Simulation summary

PBE predicts that the TiRuSi (001) surface (Pnma, #62) (10.9 Å film) has a near-Fermi-level density of states (DOS, window half-width ≈ 0.2 eV) of 0.903 states/eV per atom.

PBEsol predicts that Nb3InN4 (Pm-3m, #221) has a cell volume per atom of 11.1 Å3/atom.

LDA (VWN) gives the FeCoMn2 (110) surface (F-43m, #216) (4.0 Å film) a magnetic moment per atom of 2.87 μB/atom.

PBE gives Ga8PAs7 (Pm, #6) a unit-cell edge length a of 7.001 angstrom, a cell parameter along the b axis of 4.043 angstrom, a unit-cell edge length c of 13.40 angstrom and a lattice parameter β (conventional cell) of 100.0 deg.

r2SCAN predicts that the η-AuSn4 (001) surface (Ccce, #68) (9.8 Å film) has an E_surf of 0.43 J/m^2.

PBEsol gives the rock-salt lead selenide (001) surface (12.2 Å film) an E_surf of 0.23 J/m^2.

r2SCAN predicts that the zinc-blende cadmium oxide (110) surface (5.4 Å film) has a valence band maximum below the vacuum level of 5.66 eV.

AM05 gives the TaNbO5 (010) surface (Cm, #8) (5.8 Å film) a valence band maximum below the vacuum level of 5.92 eV.

r2SCAN gives wurtzite-derived Zn3WN4 a mh* (harmonic average over directions) of 1.341 m_e.

LDA predicts that the (010) surface of K2Au2GeSe4 (Fddd) (14.0 Å film) has a CBM depth below vacuum of 3.99 eV.

PBEsol gives the point defect V_O[0] (site 1 of 8) in HfZrTi2O8 (Cm, #8) (36-atom cell, from the pure elements) a defect formation energy of 5.36 eV.

PBEsol gives the Mg2ZnSi2 (001) surface (P2/c, #13) (13.3 Å film) a work function of 3.72 eV.

r2SCAN gives the tetragonal zirconia (100) surface (7.2 Å film) a valence band maximum below the vacuum level of 6.31 eV.

r2SCAN gives the point defect Ta_Si[0] (site 4 of 4) in TaSi2C3 (P3m1, #156) (48-atom cell, from the pure elements) a defect formation energy of 0.54 eV.

HSE06@PBE gives the rutile-type silica (001) surface (8.1 Å film) a theoretical band gap of 4.40 eV. When bulk SiO2 (P42/mnm) is measured, the optical gap is 8.75 eV (single crystal, 290 K, optical absorption threshold).

PBE+U gives zinc metasilicate (R32, #155) a theoretical band gap of 3.26 eV.